Calculated properties

An atomically thin sheet of ordered GeS0.5Se0.5 was studied in HSE03, where its theoretical direct band gap equals 1.861 eV.
Hf2Ru2AsP (P-6) (+2% biaxial strain in the (0001) plane) was studied in DFT-PBE, where its electronic density of states near the Fermi level (within about 0.4 eV) equals 0.575 states/eV per atom.
wurtzite GaAs (P63mc) (-1% biaxial strain in the (10-10) plane) was studied in MACE-MPA-0 (machine-learned potential), where its mean atomic volume equals 23.4 Å^3/atom. When unstrained GaAs (F-43m) is measured, the volume is 22.59 Å³/atom (diffraction).
Within DFT-PBE, orthorhombic Ca2Sn (+0.75% shear strain between [010] and [100]) is found to have a ΔE vs. the undeformed cell of 0.151 meV per atom and a σ_shear of 0.200 GPa.
TiTaWAl9 (Fmm2, No. 42) was studied in MACE-MPA-0 (machine-learned potential), where its mean atomic volume equals 15.0 Å^3/atom.
Within DFT (LDA), rock-salt BaSe is found to have a theoretical VBM–CBM gap of 1.65 eV. Experiment gives it a band gap of 3.6 eV.
YIn2Ga9N12 (P1, No. 1) (-3% biaxial strain in the (010) plane) was studied in MACE-MPA-0 (machine-learned potential), where its ΔE vs. the undeformed cell equals 19.68 meV per atom and its average in-plane normal stress (+ tensile, − compressive) equals -8.452 GPa.
Within DFT-PBEsol, PdHg2Zn (Pmm2, No. 25) (+1.5% biaxial strain in the (001) plane) is found to have a cell length a of 3.132 angstrom, a cell parameter along the b axis of 4.560 angstrom, a length of lattice vector c of 4.909 angstrom, a theoretical density of 13.57 g cm⁻³, a mean nearest-neighbor separation of 2.779 angstrom and a distance from mercury to the closest atom in its first coordination shell of 2.798 angstrom.
Within DFT-PBEsol, FeCoB2 (Pmn2_1, No. 31) (+3% biaxial strain in the (001) plane, other dimensions held) is found to have a net magnetization of 0.29 μ_B/atom.
rock-salt LaSe (Fm-3m, No. 225) was studied in DFT (LDA), where its electronic density of states near the Fermi level (within about 0.2 eV) equals 0.501 states/eV per atom, its average Fermi velocity equals 8.415 10⁵ m/s, its Hill shear modulus equals 32.54 GPa, its E_VRH equals 86.42 GPa, its second-order elastic constant C11 equals 208.4 GPa and its second-order elastic constant C12 equals 21.21 GPa.
GaB2N2As (P3m1, No. 156) (at 10 GPa) was studied in DFT-r2SCAN, where its mean atomic volume equals 9.9 Å^3/atom.
Within DFT-PBEsol, ordered Ta0.25Nb0.75N (R-3m, No. 166) (at 7.5 GPa) is found to have a mean atomic volume of 10.3 Å^3/atom.